Computed values

1. Ag3As2O8 [P-1], neutral Ag vacancy (5-fold site), 26-atom cell, from the pure elements: r2SCAN defect formation enthalpy ΔH_f 1.9 eV
2. PoSbBr [P3m1, trigonal]: rVV10 bulk modulus B 32 GPa
3. IrPtCuAl intermetallic [F-43m, cubic], neutral V_Ir, 32-atom simulation cell, with respect to the elemental phases: rev-vdW-DF2 (remark: doubtful: it includes the strain energy of another functional's geometry) defect formation enthalpy ΔH_f 0.5 eV
4. MnAl3 intermetallic [P4_2/mnm, tetragonal], (100) surface, film thickness 6.2 Å: PET-OMat-S (machine-learned potential) surface energy σ 1.6 J m-2
5. NbW3S2Se6 [Imm2, orthorhombic]: r²SCAN+D3(BJ) unit-cell edge length a 3.307 Å, b-axis length 25.54 Å, lattice constant c 5.730 Å
6. magnesium lead fluoride Mg2PbF6 [P-31m, trigonal], (11-20) surface, film thickness 10.6 Å: HSE06 calculated minimum vertical band gap 6.700 eV
7. silver cadmium aluminum selenide AgCd2AlSe4 [I-42m, tetragonal], (100) surface, film thickness 15.0 Å: HSE06 ionisation energy 6.5 eV
8. Sr2FeAuO6 [R-3]: MACE-MPA-0 (machine-learned potential) (remark: not the ground state; without LO-TO splitting) highest Γ-point phonon frequency 551 1/cm
9. Hf3RuZn2, (110) film, about 9 Å thick, with Os for the outermost Ru: HLE17 average DOS within approximately ±0.2 eV of the Fermi level 0.701 states/eV per atom
10. AgHgF6 [P-1], neutral F interstitial, 32-atom cell, from the pure elements: r2SCAN defect formation enthalpy ΔH_f 0.4 eV
11. copper cadmium oxide Cu2CdO4 [I4_1/a, tetragonal], In_Cd, 1 in every 4 substituted: HSE06 calculated largest energy gap near the Fermi level 1.465 eV, calculated energy gap between occupied and unoccupied states 0.000 eV
12. Hf5PtZn4 intermetallic [P4/mmm, tetragonal], (101) surface, film thickness 12.9 Å: r2SCAN workfunction 4.1 eV
13. InAl7PAs7 [Cm, monoclinic], neutral P_As (site 4 of 5), 32-atom simulation cell, with respect to the elemental phases: TM (remark: doubtful: it includes the strain energy of another functional's geometry) defect formation enthalpy ΔH_f -0.1 eV
14. B7P2As3Sb2 [R3m], Ge substituting for P (site 1 of 2), 1 in 6: HSE06 (remark: doubtful: it includes the strain energy of another functional's geometry) substitutional energy 1.7 eV
15. TiV6Mo5 intermetallic, (010)-oriented film, around 13 Å thick, {110} surface in the parent cubic setting, substitutional W on the outermost V sites: r2SCAN workfunction 4.9 eV
16. Sc2Ga2GeO8 [C2/m, monoclinic], neutral Sc_Ga, supercell of 26 atoms: HSE06 calculated largest energy gap near the Fermi level 5.013 eV, calculated energy gap between occupied and unoccupied states 5.013 eV
17. ordered In0.8Ga0.2As [I-4, tetragonal], (100) surface, film thickness 9.5 Å: HSE06 calculated minimum vertical band gap 1.356 eV [experiment: In0.8Ga0.2As (alloy, zinc blende, F-43m): band gap 0.55 eV (film, 77 K, photoluminescence)]
18. La2Pd3Zn4Al intermetallic [P-4m2, tetragonal], neutral Pd_Zn (site 2 of 3), supercell of 30 atoms: PBEsol average DOS within approximately ±0.4 eV of the Fermi level 0.529 states/eV per atom
19. Mn2Zn5Ga intermetallic [Pbam, orthorhombic], In_Ga, 1 in every 4 substituted: HSE06 average DOS within approximately ±0.4 eV of the Fermi level 0.305 states/eV per atom, spin polarisation in the vicinity of the Fermi level -34.74 %, total spin moment per cell 26.84 μ_B, maximum spin magnetic moment on a single atom 3.834 μ_B
20. NbCo5 [F-43m], Ta substituting for Nb, 1 in 4: PBEsol average DOS within approximately ±0.4 eV of the Fermi level 1.410 states/eV per atom, spin polarisation in the vicinity of the Fermi level -58.76 %, total spin moment per cell 21.13 μ_B, maximum spin magnetic moment on a single atom 1.557 μ_B
21. Zn2AlIn3Si2N8 [C2, monoclinic]: SG4 calculated band gap 1.4 eV
22. Fe5Al [C2/m], Pt substituting for Fe (next to 8 Fe), 1 in 20: r²SCAN+rVV10 (remark: doubtful: it includes the strain energy of another functional's geometry) substitutional energy -0.5 eV
23. ThNAt [P4/nmm, tetragonal], 2D sheet, 2 monolayers: r²SCAN+rVV10 ionisation energy 5.8 eV
24. calcium niobium oxide CaNbO3 [R3c, rhombohedral], (11-20) surface, film thickness 11.1 Å: BEEF-vdW calculated band gap 0.0 eV